First-principles data

We ran PET-MAD-S 1.6 (machine-learned potential) on ordered Nb0.5Ta0.5Si in #123 and found that its V/N is 16.7 Å^3/atom.
We ran r²SCAN+rVV10 on Ga3Al4As7 in R3m (R3m order with 14% unlike pairs) (remark: doubtful: it includes the strain energy of another functional's geometry) and found that its E − E(R3m order, 29% unlike pairs) is -0.849 meV per atom.
When Au3Ag4In5 in Cm is calculated with SevenNet-0 (machine-learned potential), the formation energy is -0.09 eV/atom.
Experiment gives Sn0.125Ge0.875 (alloy, Fd-3m) a band gap of 0.49 eV (film, 4 K, photoluminescence peak). We ran r²SCAN on ordered Sn0.125Ge0.875 in #121 and found that its calculated E_gap is 0.00 eV.